First-principles data

## Ag<sub>2</sub>InBO<sub>4</sub> (I-4)
vdW-DF3-opt2 results
theoretical band-gap energy: 0.00 eV

## F (R-3m), at 2 GPa
LC-ωPBE results
remark: doubtful: the result may owe much to the strain of another method's geometry
theoretical band-gap energy: 11.77 eV

## Ga<sub>2</sub>Te<sub>5</sub> (I4/m), -2.4% (001) biaxial strain
HSE results
theoretical band-gap energy: 1.48 eV
measured: Ga2Te5 (I4/m): smallest direct gap 1.36 eV (film, optical absorption corrected for scattering)

## ZrSiC<sub>2</sub> (P3m1), -2.4% (0001) biaxial strain
HSE results
theoretical band-gap energy: 1.00 eV

## zinc-blende InSb (F-43m)
B3LYP results
theoretical band-gap energy: 0.36 eV
measured: band gap 0.17 eV (zincblende, 300 K)

## Ru3CN2 (Amm2)
LAK results
theoretical band-gap energy: 0.00 eV

## TiNb<sub>2</sub>CN<sub>2</sub> (I4/mmm)
GAM results
theoretical band-gap energy: 0.00 eV

## NaCl-type BaO, under an applied pressure of 8 GPa
PBEsol+D3(BJ) results
theoretical band-gap energy: 1.47 eV
measured: BaO (Fm-3m) at ambient pressure: band gap 4.2 eV (single crystal)

## RuSi (Pnma)
HSE results
theoretical band-gap energy: 0.00 eV
measured: RuSi (P213): band gap 0.26 eV (electrical transport)

## chalcopyrite CuBSe2 (I-42d), +1.5% uniaxial strain along [110]
RS-DDH results
theoretical band-gap energy: 2.22 eV

## Sc<sub>3</sub>Cu<sub>2</sub>Zn (P4/mmm), +0.5% uniaxial deformation along [110]
HSE results
theoretical band-gap energy: 0.00 eV

## CrB-type TaB, +0.8% (001) biaxial strain
HSEsol results
theoretical band-gap energy: 0.00 eV
measured: unstrained TaB (Cmcm): band gap 0 eV (a metal, no gap)

## D03 Fe<sub>3</sub>Ge, -1.2% uniaxial deformation along [111]
GGA-PBEsol results
theoretical band-gap energy: 0.00 eV

## ScGeSbSe<sub>4</sub> (R3m)
HSE results
theoretical band-gap energy: 0.46 eV

## In<sub>2</sub>N (R-3m), in the unit cell of Sc<sub>2</sub>N
HSE06+D3(BJ) results
theoretical band-gap energy: 0.00 eV

## In3Ga3SSe5 (Cm), +1.5% biaxial strain in the (001) plane
rVV10 results
theoretical band-gap energy: 0.22 eV